First-principles data

MACE-MPA-0 (machine-learned potential) predicts that PdNi3 [Cmmm] has a polycrystalline shear modulus in the Voigt-Reuss-Hill approximation of 87.27 GPa, a Young's modulus (Voigt–Reuss–Hill average) of 228.2 GPa, a ν (Hill average) of 0.307, a longitudinal sound speed in the polycrystalline material of 5.706 km/s, a polycrystalline transverse sound velocity of 3.011 km/s and a θD from elastic constants of 435.5 K.

DFT (PBE) gives Nb7MoN8 [Pmm2] (-1.6% biaxial strain in the (010) plane) a cell length a of 2.924 Å, a b of 11.24 Å, a length of lattice vector c of 5.062 Å, a D_calc of 8.569 g/cm^3, an average nearest-neighbor distance of 2.185 Å and a d_min(N–first shell) of 2.165 Å.

RPBE gives trigonal InGa2N3 [P3m1] a volume of 13.5 Å³/atom.

DFT (PBEsol) gives orthorhombic Ta2WCN2 [Amm2] ((100) in-plane biaxial strain of +1.6%) a cell length a of 2.839 Å, a b of 8.924 Å, a length of lattice vector c of 5.140 Å, a D_calc of 14.94 g/cm^3, an average nearest-neighbor distance of 2.214 Å and a d_min(N–first shell) of 2.220 Å.

PBEsol+D3(BJ) gives orthorhombic GeSiO4 [C2221] ((001) in-plane biaxial strain of +3%) a strain energy of 2.773 meV atom⁻¹ and a mean biaxial stress (tension positive) of 1.506 GPa.

DFT (PBE) gives rhombohedral InTaO2 [R-3m] (at a pressure of 5 GPa) a calculated band gap of 0.00 eV.

PET-OMAD-S (machine-learned potential) predicts that rhombohedral Cu6P3As [R-3m] has a heat of formation of 0.12 eV atom⁻¹.

PET-OMat-S (machine-learned potential) gives L10 NiFe [P4/mmm] (+1.5% biaxial strain in the (001) plane) a volume of 11.4 Å³/atom. In the lab, unstrained NiFe (P4/mmm) shows a volume of 11.49 Å³/atom (diffraction).